{"compound": "GaInAlAs3", "space_group": "P1, no. 1", "method": "PET-OMat-S+D3(BJ) (machine-learned potential)", "bulk modulus B_0 [GPa]": 64}
{"compound": "Sc2YLaO6", "space_group": "Cm, no. 8", "system": "(010) surface plane, slab thickness = 6.9 Å", "method": "DFT-HSE06", "E_vac − E_VBM [eV]": 5.36}
{"compound": "CuTi", "space_group": "P-6m2, no. 187", "system": "(11-20) surface plane, slab thickness = 8.1 Å", "method": "DFT-PBE", "density of states N(E) averaged over approximately E_F ± 0.2 eV [states/eV per atom]": 1.217}
{"compound": "aluminium monoxycarbide (Al2CO)", "space_group": "P-6m2, no. 187", "system": "(11-20) surface plane, slab thickness = 6.9 Å", "method": "DFT-PBEsol", "E_vac − E_VBM [eV]": 5.30}
{"compound": "MoRu", "space_group": "P-6m2", "system": "(11-20) surface, 12.3 Å film", "method": "optB88-vdW", "density of states N(E) averaged over approximately E_F ± 0.2 eV [states/eV per atom]": 0.924}
{"compound": "ordered Ba0.5Ca0.5Hf0.75Ti0.25O3", "space_group": "P-4, no. 81", "method": "PBE+U", "calculated energy gap [eV]": 3.21}
{"compound": "CdPbSSe", "space_group": "R3m, no. 160", "method": "DFT-PBEsol", "length of lattice vector a [angstrom]": 3.981, "c [angstrom]": 20.98, "ρ [g/cc]": 7.450, "mean nearest-neighbour distance [angstrom]": 2.816, "shortest nearest-neighbor distance [angstrom]": 2.719}
{"compound": "ordered NaMg0.5Zn0.5As", "space_group": "P-4m2, no. 115", "system": "-2% biaxial strain in the (001) plane", "method": "DFT-PBE", "calculated maximum gap around the Fermi energy [eV]": 0.587, "calculated HOMO-LUMO gap [eV]": 0.587}
{"compound": "cubic SrTiO3", "space_group": "Pm-3m", "experiment": "band gap = 3.2 eV (powder, photoelectrochemical photocurrent spectrum)", "method": "PBEsol+U", "calculated maximum gap around the Fermi energy [eV]": 2.215, "calculated HOMO-LUMO gap [eV]": 2.215}
{"compound": "ordered Sn0.5Ge0.5Se0.5S1.5", "space_group": "P1, no. 1", "method": "PET-OMat-S (machine-learned potential)", "V/N [Å³ per atom]": 29.2}
{"compound": "Al2B3As5", "space_group": "R3m, no. 160", "system": "(11-20) surface plane, slab thickness = 3.6 Å", "method": "DFT-PBEsol", "surface energy [J/m2]": 0.60}
{"compound": "Hf3ZrSe6Te2", "space_group": "Pm", "system": "neutral Se vacancy (site 2 of 6), 24-atom cell, from the pure elements", "method": "PBE+D3(BJ)", "ΔE_f [eV]": 3.68}
{"compound": "cubic sodium trifluorozincate", "method": "DFT-PBEsol", "calculated energy gap [eV]": 3.18}
{"compound": "CdI2-type MgI2", "space_group": "P-3m1", "system": "S substituting for I, 1 in 18", "method": "PBE+D3(BJ)", "calculated maximum gap around the Fermi energy [eV]": 3.250, "calculated HOMO-LUMO gap [eV]": 0.199}
{"compound": "TiGeSi", "space_group": "F222", "system": "(110) surface, 6.4 Å film", "method": "AM05", "density of states N(E) averaged over approximately E_F ± 0.2 eV [states/eV per atom]": 0.505}
{"compound": "ordered PtGe0.5Si0.5", "system": "(100) surface slab, t_film ≈ 7 Å, surface ∥ parent {110}_tet, Sn replacing the outermost Ge", "method": "PBEsol+SOC", "electron work function [eV]": 4.34}
{"compound": "NbTiN2", "space_group": "P4/mmm, no. 123", "method": "MS2", "density of states N(E) averaged over approximately E_F ± 0.4 eV [states/eV per atom]": 0.436}
{"compound": "Ba2GeSe2TeS", "space_group": "Pm, no. 6", "method": "DFT-PBEsol", "m_h* (harmonic average over directions) [m₀]": 0.407}
{"compound": "spinel zinc indate", "space_group": "Fd-3m, no. 227", "method": "DFT-PBE", "ρ [g/cc]": 6.472, "mean nearest-neighbour distance [angstrom]": 2.096, "length of lattice vector a [angstrom]": 9.032, "average distance from Zn to its 4 nearest neighbors [angstrom]": 2.053}
{"compound": "ordered Cd0.8Hg0.2S", "space_group": "I-4m2, no. 119", "method": "PET-OMAD-S (machine-learned potential)", "Voigt–Reuss–Hill shear modulus [GPa]": 16.18, "Young's modulus (Voigt–Reuss–Hill average) [GPa]": 44.54, "elastic tensor component C11 [GPa]": 87.41, "elastic tensor component C12 [GPa]": 38.57, "elastic tensor component C13 [GPa]": 54.04, "elastic tensor component C33 [GPa]": 71.14}
{"compound": "ScTaB4", "space_group": "Pmmm", "system": "neutral H interstitial, 24-atom cell, from the pure elements", "method": "SCAN", "remark": "doubtful: it includes the strain energy of another functional's geometry", "ΔE_f [eV]": 1.51}
{"compound": "Bi2Te", "space_group": "P-3m1", "system": "Sb substituting for Bi (site 3 of 4), 1 in 24", "method": "DFT-PBE", "length of lattice vector a [angstrom]": 4.445, "c [angstrom]": 24.87, "mean dopant-site bond length (CN = 6) [angstrom]": 3.301, "lattice volume change on a per-atom basis [%]": -0.315}
{"compound": "TlYMg", "space_group": "P-62m, no. 189", "system": "(10-10) surface plane, slab thickness = 6.5 Å", "method": "DFT-PBE", "density of states N(E) averaged over approximately E_F ± 0.2 eV [states/eV per atom]": 1.143}
{"compound": "ordered Ga0.4Al0.6As", "space_group": "I-4m2, no. 119", "system": "(100) surface plane, slab thickness = 8.1 Å", "method": "DFT-PBE", "E_vac − E_VBM [eV]": 5.20}
{"compound": "ZrTiCo2Sb2", "space_group": "P-4m2", "method": "DFT-r2SCAN", "conduction-band effective mass [m₀]": 1.83}
{"compound": "L11 PtCo", "space_group": "R-3m, no. 166", "system": "(11-20) surface plane, slab thickness = 8.0 Å", "method": "DFT-PBEsol", "magnetic moment per atom [μB/atom]": 1.14}
{"compound": "Cs3Bi2AsF18", "space_group": "P-3", "method": "DFT (LDA)", "ΔE_f [eV per atom]": -2.49}
{"compound": "VScNO", "space_group": "R3m, no. 160", "system": "(11-20) surface plane, slab thickness = 9.0 Å", "method": "DFT-PBEsol", "remark": "doubtful", "mean nearest-neighbour distance [angstrom]": 1.996, "film thickness (nucleus to nucleus) [angstrom]": 7.608, "shortest nearest-neighbor distance [angstrom]": 1.905}
{"compound": "ordered In0.75Ga0.25Sb0.25P0.75", "space_group": "R3m, no. 160", "system": "Sn substitutional on Ga (Sn_Ga), on 1 of 4 sublattice sites", "method": "DFT-r2SCAN", "length of lattice vector a [angstrom]": 8.500, "c [angstrom]": 10.35, "mean dopant-site bond length (CN = 4) [angstrom]": 2.664, "lattice volume change on a per-atom basis [%]": 2.042}
{"compound": "LiCo3Fe3Ge4", "space_group": "R3m", "method": "WC", "density of states N(E) averaged over approximately E_F ± 0.4 eV [states/eV per atom]": 0.847, "spin polarization around the Fermi energy [%]": -32.17, "largest on-site spin moment [Bohr magnetons]": 2.006}
{"compound": "CdSnSSe", "space_group": "R3m, no. 160", "system": "2D sheet, 1 monolayer", "method": "DFT (LDA)", "calculated direct gap E_g,dir [eV]": 0.973}
{"compound": "NiFeB2", "space_group": "Amm2, no. 38", "system": "(010) surface plane, slab thickness = 4.3 Å", "method": "DFT-PBEsol", "magnetic moment per atom [μB/atom]": 0.34}